DFT results

* Co₄MnNi₃ (space group No. 115), -3% (100) biaxial strain: PBEsol net magnetization 1.36 μB per atom
* H₂MgO₅S (space group No. 15): PBEsol (remark: without LO-TO splitting) highest phonon wavenumber at q = 0 (without LO–TO splitting) 3076 cm⁻¹; vs experimental value: highest zone-centre phonon = 3388 cm⁻¹ (powder, 295 K, Raman)